Calculated properties

CaCdSe2 (P4/nmm)
functional: HSEsol
calculated lowest direct bandgap: 2.27 eV
calculated fundamental gap including spin–orbit effects: 1.83 eV
density ρ: 5.42 g/cc
energy above the convex hull of competing phases: 76 meV per atom

RuIn3 (P42/mnm)
functional: HSE
calculated lowest direct bandgap: 1.08 eV
calculated fundamental gap including spin–orbit effects: 0.56 eV

orthorhombic Ba2YGaTe5 (barium yttrium gallium telluride) (Cmc2_1)
functional: HSE
calculated lowest direct bandgap: 1.08 eV
lab value: band gap 1.08 eV (powder, diffuse reflectance)

tetragonal Cd5OS4 (I-4m2)
functional: HSE
calculated lowest direct bandgap: 1.72 eV
density ρ: 5.04 g/cc
energy above the convex hull of competing phases: 40 meV per atom

Cu2BeSnTe4 (I-4)
functional: HSE06+D3
calculated lowest direct bandgap: 1.20 eV
density ρ: 6.17 g/cc
energy above the convex hull of competing phases: -1 meV per atom

tetragonal Mg4MnTe5 (magnesium manganese telluride) (I-4)
functional: HSE
calculated lowest direct bandgap: 3.28 eV
calculated fundamental gap including spin–orbit effects: 3.06 eV

tetragonal In2AlP3 (indium aluminum phosphide) (I-4m2)
functional: HSE
calculated lowest direct bandgap: 2.10 eV

hexagonal SrAgP (strontium silver phosphide) (P6_3/mmc)
functional: HSE
calculated lowest direct bandgap: 0.89 eV

orthorhombic ScInTe3 (scandium indium telluride) (Cmc2_1)
functional: HSE
calculated lowest direct bandgap: 1.27 eV
calculated fundamental gap including spin–orbit effects: 0.86 eV

NaAcS2 (I41/amd)
functional: HSE
calculated lowest direct bandgap: 3.72 eV

cubic B3LiN6Sr4 (Im-3m)
functional: HSE
calculated lowest direct bandgap: 4.23 eV

Ba2Sn3O8 (C2/m)
functional: r2SCANh
calculated lowest direct bandgap: 4.27 eV
calculated fundamental gap including spin–orbit effects: 3.73 eV
density ρ: 6.03 g/cc
energy above the convex hull of competing phases: 52 meV per atom